[PET-OMat-S (machine-learned potential)] tetragonal V2MnFe [#123]: volume = 12 Å³/atom
[GGA-PBE] TaSiC2 [P3m1], +1.5% biaxial strain in the (0001) plane: volume = 13 Å³/atom
[PET-OMAD-S (machine-learned potential)] rutile HfO2 [P42/mnm]: volume = 12 Å³/atom [measured: HfO2 (P21/c): volume 11.53 Å³/atom (diffraction)]
[rev-vdW-DF2] trigonal CoI2 [#164], at 1 GPa: volume = 26 Å³/atom
[PET-OMat-S (machine-learned potential)] monoclinic TiPdPt2Si3Ge [#6], -2.25% uniaxial strain parallel to [001]: volume = 16 Å³/atom
[CHGNet 0.3.0 (machine-learned potential)] rhombohedral YCrO3 [#167] (remark: not the ground state): volume = 11 Å³/atom
[PET-OMat-S (machine-learned potential)] tetragonal rutile VO2, +1% uniaxial strain parallel to [001] (remark: doubtful: it relaxed to a cell whose proportions differ from the given one's by over 8%): volume = 10 Å³/atom [measured: unstrained VO2 (P42/mnm): volume 9.77 Å³/atom (diffraction)]
[GGA-PBE] Ge5Si [P3m1], at 1 GPa: volume = 23 Å³/atom
[GGA-PBEsol] orthorhombic MoPt [#51]: volume = 15 Å³/atom
[DFT-LDA] tetragonal Sr2TiSnO6 [#87], +1.5% uniaxial strain parallel to [001]: volume = 12 Å³/atom
[PET-OMat-S+D3(BJ) (machine-learned potential)] monoclinic Mo4S4SeTe3 [#6]: volume = 21 Å³/atom
[PET-MAD-S 1.6 (machine-learned potential)] monoclinic GeSi5N8 [#6], +3% uniaxial strain parallel to [010]: volume = 11 Å³/atom